DFT results

Calculations on triclinic Ag2Mo2O7 (ε_biax = +2% in the (100) plane) with PBEsol yield a volume of 14 Å³ per atom. Experimentally, unstrained Ag2Mo2O7 (P-1) has a volume of 13.37 Å³/atom (diffraction).
Calculations on Nb2TaSiGe5 in C2, #5 (ε_biax = +2.4% in the (001) plane) with LDA yield a density of states within about 0.2 eV of the Fermi level of 0.388 states/eV per atom.
Calculations on AlSb in P63/mmc with PET-OMAD-S (machine-learned potential) yield a volume of 23 Å³ per atom. As measured, AlSb (F-43m) has a volume of 28.86 Å³/atom (diffraction).
With PBEsol, we obtain for Au2In3Sb2 in Fmm2, #42 a density of states within about 0.2 eV of the Fermi level of 0.431 states/eV per atom.